Experiment gives SmCrO3 (Pm-3m) a volume of 11.50 Å³/atom (diffraction). At the revTPSS level, samarium chromite in Pnma shows a cell volume per atom of 11 Å3/atom.

Experiment gives KTaO3 (Pm-3m) a volume of 12.69 Å³/atom (298 K, diffraction). At the DFT-HSE06 level, potassium tantalate in Pm-3m shows a cell volume per atom of 13 Å3/atom.